Compound; Space group; Case; Method; Remark; Result; experiment
AsS₂Y₃; Immm, No. 71; (100) surface plane, 3.9 Å film; r²SCAN; -; density of states within about 0.2 eV of the Fermi level 0.822 states/eV per atom; -
CoNiPt₂; -; (100)-oriented film, about 9 Å thick ({110} on the underlying tetragonal axes), with Ru for the outermost Pt; r²SCAN; -; net moment 1.31 μB/atom; -
CuNiS₄; -; two-dimensional crystal; r²SCAN; -; density of states within about 0.4 eV of the Fermi level 0.395 states/eV per atom; -
Ba₂MnS₃; Pnma, No. 62; Al(Mn), 12.5% Al; GGA-PBEsol; not the ground state; "net spin moment of the cell 34 μB; largest spin moment on one atom 3.980 μB"; -
Zr3Ti2Pt3; P63/mcm; neutral Ti interstitial, 32-atom cell, from the pure elements; HSE; doubtful: it includes the strain energy of another functional's geometry; defect formation energy 2.95 eV; -
AsSiTe₂Ti₂; -; two-dimensional crystal; r2SCAN+rVV10; doubtful; work function 4.86 eV; -
CaB4O7; Pmn21; Sb substituting for Ca, 1 in 4; HSE; -; "lattice constant a 10.68 Å; lattice constant b 4.395 Å; lattice constant c 4.208 Å; mean distance from the doped site to its 5 nearest neighbours 2.433 Å; change in volume per atom 1.875 %"; -
CrNiRh2; P4/mmm; -; r²SCAN; doubtful; net moment 0.21 μB/atom; -
Br₂Sn; P6₃/m, No. 176; neutral Brᵢ, 36-atom cell; r2SCAN+rVV10; -; "calculated widest gap near the Fermi level 2.223 eV; calculated gap between filled and empty levels 0.000 eV"; undoped Br2Sn (Pnma): band gap 3.4 eV
Nb₅RhTa₂; I4/mmm, No. 139; -; r²SCAN; -; density of states within about 0.4 eV of the Fermi level 0.797 states/eV per atom; -
MgSe₂TeZn₂; Cm, No. 8; (010) surface plane, 6.2 Å film; r²SCAN; -; surface energy 0.44 J/m2; -
ordered HfS₁.₅Se₀.₅; Pm, No. 6; two-dimensional crystal, 3 layers; rVV10; -; ionization energy 6.13 eV; -
PuSi; Pnma; -; r²SCAN; -; "density of states within about 0.2 eV of the Fermi level 0.757 states/eV per atom; spin polarisation near the Fermi level 51.16 %; largest spin moment on one atom 5.320 μB"; -
Pt4SSe3Te4; Pm; neutral Pt-on-Te antisite (site 3 of 4), 24-atom cell, from the pure elements; MS1; doubtful: it includes the strain energy of another functional's geometry; defect formation energy 1.53 eV; -
OPb; P2₁2₁2₁, No. 19; (100) surface plane, 7.9 Å film; r2SCAN+rVV10; -; ionization energy 4.48 eV; -
L12 Cu₃Pd; Pm3̄m, No. 221; Ru(Pd), 1 in 8; HSE; -; substitution energy 2.24 eV; -
PdPt₂Sr₄; R3̄m, No. 166; -; GGA-PBEsol; -; elastic Debye temperature 185.0 K; -
SnSSe; C2/m; sheet, 2 layers; HSE06+D3; -; cleavage energy 0.22 J/m2; -
Al₂Pd₅Y; Fmmm, No. 69; Ni(Al), 1 in 8; PET-OMat-S (machine-learned potential); -; substitution energy 1.53 eV; -
Tl2TeCl4Br2; I4/m; -; GGA-PBEsol; -; hole mass (harmonic mean over directions) 2.204 m_e; -
Ag₂AuC₆Na₃; C2/m, No. 12; -; HSEsol; -; bulk modulus 44 GPa; -
Ag₄Ga₃MgSr₂; P4̄m2, No. 115; -; r²SCAN; -; "lattice constant a 4.484 Å; lattice constant c 11.15 Å"; -
pyrite-type N₂Si; -; F(N), 1 in 16; DFT-LDA; doubtful: it includes the strain energy of another functional's geometry; substitution energy 0.37 eV; -
β-Cu₄Ti; -; -; r²SCAN; -; "lattice constant a 4.475 Å; lattice constant b 4.299 Å; lattice constant c 12.82 Å; density 8.134 g/cm³; mean distance to the nearest neighbour 2.517 Å; shortest distance between two atoms 2.476 Å"; a = 4.53, b = 4.34, c = 12.92 Å (on the paper's own axes)